Computed values

In3PAs2 in C2, ordered C2 structure with 50% unlike-atom pairs; GFN1-xTB (tight binding); volume: 27.5 Å³/atom
ordered In0.5Ga0.5Se0.5Te0.5 in P-6m2, +2.4% axial strain in the [11-20] direction; PBE+D3; volume: 31.3 Å³/atom
Cd3Hg2Te5 in I-4m2; DFT (LDA); volume: 33.4 Å³/atom
ordered WS0.5Se1.5 in P3m1; GFN1-xTB (tight binding); volume: 18.3 Å³/atom
NaVOF3 in C2/m; PBE+U; volume: 13.6 Å³/atom
TaRe2SnSe3S5 in P3m1; PBE+D3(BJ); volume: 19.8 Å³/atom
La3NbO7 in Cmcm; MACE-MPA-0+D3(BJ) (machine-learned potential); volume: 14.9 Å³/atom; vs observed: volume = 15.01 Å³/atom (diffraction)
Cs2CaSnBr6 in P4/mmm, pressure: 2 GPa; DFT-PBE; volume: 36.7 Å³/atom
RbCuMnN2 in P-4m2; DFT-PBE; volume: 16.7 Å³/atom
AlSb (aluminium antimonide) in F-43m, pressure: 0.5 GPa; DFT-PBE; volume: 29.8 Å³/atom; vs observed: AlSb (F-43m) at ambient pressure: volume = 28.86 Å³/atom (diffraction)
MnFeCoNi in Pmm2, -0.8% biaxial strain parallel to (001); DFT-PBEsol; volume: 10.2 Å³/atom
MgYAuPb in F-43m, +2% biaxial strain parallel to (001); DFT-PBE; volume: 24.0 Å³/atom